NbC (niobium carbide) [#225], fixed VC cell by DFT (PBEsol) => mean distance to the nearest neighbour 2.060 Å, mean distance from the Nb site to its 6 nearest neighbours 2.060 Å
ZnGeN2 (zinc germanium nitride) [#166], -1.2% (0001) biaxial strain by DFT (PBEsol) => strain normal to the (0001) plane 0.542 %
CsCl-type PdCa by PET-OMat-S (machine-learned potential) => longitudinal speed of sound in a polycrystal 3.469 km/s, transverse speed of sound in a polycrystal 1.343 km/s, elastic Debye temperature 161.3 K
TiSb2 (titanium diantimonide) [#140], +0.5% (001) biaxial strain by DFT (PBEsol) (remark: doubtful) => resistivity from phonons at 300 K (in the basal plane) 54.78 μΩ cm, resistivity from phonons at 300 K (along c) 35.20 μΩ cm, electron-phonon coupling constant λ 0.098, electrons' mean free path at 300 K 17.20 nm
GaAlBAs3 [P3m1], +1% biaxial strain in the (11-20) plane by DFT (PBEsol) => energy relative to the unstrained cell 2.263 meV/atom, mean in-plane stress, positive in tension 1.827 GPa
niggliite (SnPt), P = 2 GPa by DFT (PBEsol) => elastic constant C13 104.6 GPa, elastic constant C33 322.4 GPa, elastic constant C44 69.16 GPa, Poisson's ratio (Hill average) 0.361, longitudinal speed of sound in a polycrystal 4.106 km/s, transverse speed of sound in a polycrystal 1.916 km/s
MoSiC2 [#160] by PET-OMAD-S (machine-learned potential) => elastic constant C44 64.45 GPa, Poisson's ratio (Hill average) 0.328, longitudinal speed of sound in a polycrystal 7.785 km/s, transverse speed of sound in a polycrystal 3.937 km/s, elastic Debye temperature 583.3 K
SnSi5 [I-4m2], +1.5% biaxial strain in the (001) plane by LAK => theoretical smallest direct gap 0.759 eV
fluorite-type cobalt disilicide [#225], P = 2 GPa by DFT (PBEsol) => volume 12.4 Å³ per atom [expt.: CoSi2 (Fm-3m) at ambient pressure: volume = 12.87 Å³/atom (diffraction)]
cubic Laves phase W2Hf by r2SCAN meta-GGA => density of states within about 0.2 eV of the Fermi level 0.392 states/eV per atom
cubic boron phosphide, P = 20 GPa by DFT (PBEsol) (remark: without LO-TO splitting) => top optical phonon 893 cm⁻¹ [expt.: BP (zinc blende, F-43m) at ambient pressure: highest zone-centre phonon = 794 cm⁻¹ (300 K, Raman scattering)]
TlNaO2 [#166] by PET-OMAD-S (machine-learned potential) => elastic constant C44 31.02 GPa, Poisson's ratio (Hill average) 0.285, longitudinal speed of sound in a polycrystal 4.036 km/s, transverse speed of sound in a polycrystal 2.213 km/s, elastic Debye temperature 308.3 K